Simulation summary

| Compound | Symmetry | Functional | Volume [Å³ per atom] | experiment |
|---|---|---|---|---|
| Mg7Mn2V3O12 | P-1 | r2SCAN+U | 9.8 | - |
| GaO(CO2)F | P63mc | r2SCAN+rVV10 | 12.9 | - |
| Zr2WB4N | R-3m | r²SCAN | 10.1 | - |
| sodium antimonate | C2/c | r²SCAN | 13.8 | NaSbO3 (R-3): volume = 12.92 Å³/atom (diffraction) |